Computed values

HSE06 hybrid DFT gives MgCdPbZnSe4 (space group I-4, #82) a computed lowest direct bandgap of 2.827 eV.
r2SCAN+D3(BJ)-ATM predicts that K2HSeI (space group P21/m, #11) has an average electron effective mass of 0.36 mₑ.
PET-OMat-S+D3(BJ) (machine-learned potential) predicts that Ga3AlPAs3 (space group P3m1) (-1% biaxial strain in the (0001) plane) has a lowest optical phonon frequency at Γ (imaginary shown as negative) of 45.62 cm-1.
rMS-RPBEl predicts that indium orthoniobate (space group Pnc2, #30) (under biaxial strain of +2.4% in the (001) plane) has an average volume per atom of 12.8 Å^3/atom. In the lab, unstrained InNbO4 (P2/c) shows a volume of 11.96 Å³/atom (diffraction).
r2SCAN+SOC gives LaCuP (space group I41md) an average volume per atom of 20.0 Å^3/atom.
r2SCAN+SOC predicts that ordered ZnS0.25Se0.75 (space group P3m1, #156) (under biaxial strain of -1% in the (0001) plane) has a strain energy of 1.943 meV atom⁻¹ and a ⟨σ∥⟩ (tension positive) of -1.437 GPa.
DFT (PBEsol) predicts that Cs2NaGaI4 (space group P2/m, #10) has a ΔEf of -1.28 eV/atom.
HSE06 hybrid DFT gives TiIr (space group Cmcm, #63) (lattice parameters set to VIr values) a computed electronic band gap of 0.00 eV. In experiments on unstrained TiIr (phase not stated), the band gap is 0 eV (a metal, no gap).
DFT (PBEsol) gives TaNb2Pt3 (space group P4/mmm, #123) a ρ(300 K) of 10.2 μΩ cm.
HSE06 hybrid DFT predicts that MgAl2Se4 (space group P-42m) has a computed lowest direct bandgap of 3.209 eV.
PET-OMAD-S (machine-learned potential) gives ZnIn2Se4 (space group P-42m) a lowest optical phonon frequency at Γ (imaginary shown as negative) of 55.30 cm-1, an orientation-averaged phonon thermal conductivity at 300 K of 5.128 W/m-K, a κL perpendicular to c at 300 K of 5.215 W/m-K, a lattice thermal conductivity in the c direction at 300 K of 4.952 W/m-K and an isotopically pure lattice thermal conductivity κ_pure at 300 K, averaged over x, y and z of 5.231 W/m-K.
WC predicts that Ba2AgAuAs2 (space group P-6m2, #187) has an average DOS within approximately ±0.2 eV of the Fermi level of 0.048 states/eV per atom.